Calculated properties

| Compound | Symmetry | System | Method | Remark | Net moment [μB/atom] | measured |
|---|---|---|---|---|---|---|
| ScCuCr2S4 | P4/mmm | - | DFT-PBE | - | 0.00 | - |
| NiCO3 | R-3c | - | PBE+U | not the ground state | 0.40 | - |
| Mn3Sn | P63/mmc | in the ferromagnetic phase | DFT-PBE | - | 1.31 | - |
| h-YFO | P63/mmc | ferromagnetic (0001) sheets with alternating magnetization | TPSS | - | 0.00 | - |
| GdNi3Al9 | R32 | - | PBE+U | - | 0.00 | - |
| B20 manganese silicide | P213 | - | DFT-r2SCAN | - | 0.98 | saturation moment per atom = 0.2 μB (B20, spontaneous moment per Mn; helimagnetic in zero field) |
| CdMnTe2 | Pmmm | - | DFT-PBE | - | 0.00 | - |
| CaTi2S4 | I41/amd | - | DFT (LDA) | - | 0.14 | - |
| Co4CrSbO8 | C2/m | - | DFT-r2SCAN | - | 0.21 | - |
| MgGd2Pt9 | R3m | - | PBE+U | - | 1.18 | - |
| TiZn2 | P63/mmc | - | LAK | - | 0.45 | - |
| Na2Mn2AsSb | P4mm | [110] axis strained uniaxially by +2.4% | DFT-PBE | - | 0.00 | - |
| Cs2Rb2Fe3O5 | P-1 | - | DFT-r2SCAN | - | 0.00 | - |
| La2FeScO6 | P4/mmm | - | AM05 | - | 0.25 | - |
| Mg4CePtAg2 | R-3m | [11-20] axis strained uniaxially by -1% | DFT-PBEsol | - | 0.13 | - |
| LiMnO2 (lithium manganese dioxide) | P-1 | - | DFT-PBEsol | - | 0.00 | - |
| TaWCo4 | F-43m | - | DFT-PBE | - | 0.10 | - |
| CdMnSeTe | R3m | [0001] axis strained uniaxially by +2% | SCAN | not the ground state | 1.25 | - |
| Ba2MgIrO6 | Fm-3m | at 20 gigapascals | DFT-PBE | not the ground state | 0.22 | - |
| Fe2Pt2Co3 | I4/mmm | +3% biaxial strain in the (100) plane, other dimensions held | DFT-PBE | - | 1.66 | - |
| MnZn | Pm-3m | - | DFT-PBE | - | 1.68 | - |
| NiFe | C2/m | +0.75% (100) biaxial strain | DFT-PBEsol | - | 1.64 | unstrained Fe0.5Ni0.5 (alloy, Fm-3m): saturation moment per atom = 1.69 μB (experimental value quoted from Swartzendruber et al.) |
| CdMn2ZnTe4 | R3m | - | DFT-PBE | - | 1.25 | - |
| Li4BiCo3O8 | C2/m | - | DFT-r2SCAN | - | 0.25 | - |